Computed values

HSE06 run on Al2B3N5 (I-4m2) finished: calculated smallest direct gap = 4.626 eV
HSE06 run on ZrPtGe (F-43m), at 1.5 GPa finished: calculated smallest direct gap = 2.505 eV
LC-ωPBE run on monoclinic Na1 Se1 (C2/m, No. 12), fixed NaS cell finished: calculated smallest direct gap = 7.073 eV
PBEsol run on orthorhombic I1 Li1 O3 (Pmn21, No. 31) finished: calculated smallest direct gap = 2.883 eV
PBEsol run on tetragonal Ca1 Cl4 Cs2 (I4/mmm, No. 139) finished: calculated smallest direct gap = 5.225 eV
MS0 run on monoclinic Bi1 S4 Sb3 Te2 (Cm, No. 8), +2% uniaxial deformation along [010] finished: calculated smallest direct gap = 0.694 eV
HSE06 run on monoclinic O4 Ti1 Zr1 (C2, No. 5) finished: calculated smallest direct gap = 4.569 eV [measured: O4 Ti1 Zr1 (alloy, Pbcn): band gap 3.65 eV (diffuse reflectance at room temperature)]
r²SCAN run on tetragonal Cd1 S1 Se4 Zn4 (I-4m2, No. 119) finished: calculated smallest direct gap = 1.672 eV
TPSSh run on TlGaSSe (P63mc), +2.4% biaxial strain in the (0001) plane (remark: doubtful) finished: calculated smallest direct gap = 0.317 eV
PBE0 run on SiN2 (Pa-3) finished: calculated smallest direct gap = 8.144 eV
vdW-DF run on orthorhombic As1 O4 Ta1 (Cmc21, No. 36) finished: calculated smallest direct gap = 2.822 eV
HSE06 run on hexagonal Ca1 O1 S1 Zn1 (P63mc, No. 186) finished: calculated smallest direct gap = 3.960 eV [measured: optical gap 4.5 eV (the peak of the host exciton's band, not its onset, at 10 K, by luminescence excitation spectroscopy, on a powder)]